| Formula | Space group | System | Theory | Result | experiment |
|---|---|---|---|---|---|
| ZrNb2 | Fmmm | - | DFT (PBE) | a-axis length 3.360 angstrom; unit-cell parameter b 4.930 angstrom; lattice parameter c 14.20 angstrom; ρ_calc 7.821 g/cm³; mean nearest-neighbor separation 2.808 angstrom; minimum interatomic distance 2.720 angstrom | - |
| InGa3TeS3 | P3m1, trigonal | - | PBE+D3(BJ) | a-axis length 3.789 angstrom; lattice parameter c 16.02 angstrom; ρ_calc 4.568 g/cm³; mean nearest-neighbor separation 2.480 angstrom; average distance from Te to its 3 nearest neighbors 2.604 angstrom | - |
| La2Pd3IrGe4 | P4mm | Zn substituting for Ge (next to 2 Ir and 2 Pd), 25% Zn | DFT (PBE) | a-axis length 4.401 angstrom; lattice parameter c 10.14 angstrom; average of the 4 shortest interatomic distances from the doping site 2.549 angstrom; volume change per atom -0.137 % | - |
| ordered Ge0.5Si2.5N4 | Pm, monoclinic | - | r2SCAN meta-GGA | a-axis length 7.661 angstrom; unit-cell parameter b 2.934 angstrom; lattice parameter c 7.684 angstrom | - |
| Cd2HgF6 | P-3m1 | - | r2SCAN meta-GGA | a-axis length 3.857 angstrom; lattice parameter c 9.464 angstrom | - |
| trichromium silicide | Pm-3n, cubic | Ga substituting for Si (Ga_Si), 25% Ga doping | DFT (PBE) | a-axis length 4.530 angstrom; average of the 12 shortest interatomic distances from the doping site 2.559 angstrom; volume change per atom 1.313 % | - |
| Sn2GeSe6 | C2/m, monoclinic | - | PBE+D3(BJ) | a-axis length 13.54 angstrom; unit-cell parameter b 3.770 angstrom; lattice parameter c 8.842 angstrom | - |
| CeIr2Si2 | I4/mmm, tetragonal | - | DFT (PBEsol) | a-axis length 4.056 angstrom; lattice parameter c 10.03 angstrom; ρ_calc 11.68 g/cm³; mean nearest-neighbor separation 2.547 angstrom; minimum interatomic distance 2.405 angstrom | a = 4.088, c = 10.17 Å (diffraction) |